With DFT (r2SCAN), we obtain for FrRuF6 [R-3m, no. 166] a largest spin moment on one atom of 1.841 μB.
With hybrid DFT (HSE06), we obtain for Cd2MnCl6 [P-31m, no. 162] a largest spin moment on one atom of 4.576 μB.
With r2SCAN+rVV10, we obtain for CdCrF6 [R-3, no. 148] a largest spin moment on one atom of 1.723 μB.
Calculations on hexagonal gadolinium oxide [P-3m1, no. 164] (-1.2% (10-10) biaxial strain) with HISS yield a largest spin moment on one atom of 6.917 μB, an energy relative to the unstrained cell of 1.889 meV/atom and a mean in-plane stress, positive in tension of -1.797 GPa.
With WC, we obtain for Sr2MnSnO6 [I4/m] (-1.2% biaxial strain in the (001) plane) a largest spin moment on one atom of 2.625 μB.
Calculations on SrPbFeNbO6 [F-43m, no. 216] with DFT (r2SCAN) (remark: not the ground state) yield a largest spin moment on one atom of 4.071 μB.
With DFT (r2SCAN), we obtain for DyYV2O8 [I-4m2, no. 119] a largest spin moment on one atom of 4.860 μB and an energy of mixing from YVO4 and DyVO4 in the I41/amd structure of 0.038 meV/atom.
Calculations on AgMnO2 [C2/m] (-1% biaxial strain in the (100) plane) with HISS (remark: not the ground state) yield a largest spin moment on one atom of 3.513 μB, an energy relative to the unstrained cell of 1.926 meV/atom and a mean in-plane stress, positive in tension of -2.372 GPa.
Calculations on NaMoTl2F6 [Fm-3m, no. 225] with LDA (VWN) yield a largest spin moment on one atom of 1.937 μB.
Calculations on MnPtO4 [P-1, no. 2] with hybrid DFT (HSE06) yield a largest spin moment on one atom of 3.138 μB.
Calculations on CuSiO3 (copper metasilicate) [Pmma, no. 51] (uniaxially strained by +3% along [010]) with PBEsol+SOC (remark: not the ground state) yield a largest spin moment on one atom of 0.635 μB and a largest orbital moment on one atom, in size of 0.067 μB.
Calculations on Ba2RuInO6 [Fm-3m, no. 225] (+1.5% (111) biaxial strain) with DFT (LDA) (remark: not the ground state) yield a largest spin moment on one atom of 1.836 μB.
Calculations on Ba2SrMn2O8 [R-3m, no. 166] (-1.5% (0001) biaxial strain) with DFT-PBEsol yield a largest spin moment on one atom of 1.435 μB, an energy relative to the unstrained cell of 2.746 meV/atom and a mean in-plane stress, positive in tension of -2.040 GPa.
Calculations on Li3CrMo2O6 [C2/m, no. 12] with hybrid DFT (HSE06) (remark: not the ground state; doubtful) yield a largest spin moment on one atom of 2.699 μB.
Calculations on MoTeS4 [P2/m] with hybrid DFT (HSE06) yield a largest spin moment on one atom of 1.886 μB.
Calculations on CoCu2In2 [P3m1, no. 156] with BLYP (remark: doubtful) yield a largest spin moment on one atom of 0.871 μB.
With hybrid DFT (HSE06), we obtain for Fr2MnI2Cl4 [I4/mmm, no. 139] (remark: doubtful: the cells may differ in a second way, such as a distortion that only some of them made, so their differences needn't come from the stated change) a largest spin moment on one atom of 3.475 μB.
Calculations on MgVO2 [C2/m, no. 12] (+2% axial strain along [100] at fixed cross-section) with AM05+SOC yield a largest spin moment on one atom of 2.282 μB and a largest orbital moment on one atom, in size of 0.034 μB.
With SCAN+rVV10, we obtain for MgVO3 [Cmcm, no. 63] a largest spin moment on one atom of 1.016 μB.
With hybrid DFT (HSE06), we obtain for Ba2IrZnO6 [Fm-3m] (at 12 GPa) (remark: not the ground state) a largest spin moment on one atom of 1.369 μB.
With AM05, we obtain for Mg4MnSe2Te3 [Imm2, no. 44] (remark: not the ground state) a largest spin moment on one atom of 4.625 μB.
Calculations on BaFeSeO6 [P312, no. 149] (using the BaFeTeO6 cell parameters) with DFT (r2SCAN) (remark: doubtful) yield a largest spin moment on one atom of 1.855 μB.
Calculations on orthorhombic copper germanate with DFT (LDA) (remark: not the ground state) yield a largest spin moment on one atom of 0.346 μB.
With DFT-PBEsol, we obtain for PbRuTeO6 [P312, no. 149] (-1% (0001) biaxial strain) a largest spin moment on one atom of 1.175 μB, an energy relative to the unstrained cell of 2.346 meV/atom and a mean in-plane stress, positive in tension of -2.656 GPa.
With hybrid DFT (HSE06), we obtain for InGaAlVAs4 [Pm, no. 6] a largest spin moment on one atom of 1.976 μB.
With hybrid DFT (HSE06), we obtain for Mg2EuAs2 [P-3m1] (-1.5% biaxial strain in the (0001) plane, other dimensions held) a largest spin moment on one atom of 6.963 μB, an energy relative to the unstrained cell of 4.926 meV/atom and a mean in-plane stress, positive in tension of -2.205 GPa.
With rev-vdW-DF2, we obtain for α-AuO2F6 (at 1 GPa) a largest spin moment on one atom of 0.427 μB.
Calculations on LuMnNO [P4/mmm, no. 123] with hybrid DFT (HSE06) (remark: not the ground state) yield a largest spin moment on one atom of 4.417 μB.
Calculations on CsNdSe2 [R-3m, no. 166] (using the CsNdS2 cell parameters) with hybrid DFT (HSE06) yield a largest spin moment on one atom of 2.994 μB.
With DFT (r2SCAN), we obtain for CsNa2CeCl6 [R3, no. 146] a largest spin moment on one atom of 0.994 μB.
In the lab, FeGaO3 (Pna21) shows an ordered moment of 4.5 μB (for Fe, Fe2 site). With DFT-PBEsol, we obtain for FeGaO3 (gallium ferrite) [P63/mmc, no. 194] (remark: not the ground state) a largest spin moment on one atom of 3.996 μB.
Calculations on SrFe2O6 [P-31m, no. 162] with PBEsol0 (remark: not the ground state) yield a largest spin moment on one atom of 2.595 μB.